{"compound": "rock-salt KBr", "space_group": "Fm3̄m, #225", "observed": "longitudinal speed of sound 3.032 km/s (NaCl structure, polycrystal, derived from elastic constants and density, VRH average), transverse speed of sound 1.695 km/s (isotropic speed), Debye temperature 172.8 K (from elastic constants)", "method": "r2SCAN", "longitudinal wave velocity vl [km s⁻¹]": 3.17, "transverse sound speed cT [km s⁻¹]": 1.78, "Debye temperature θD [K]": 172}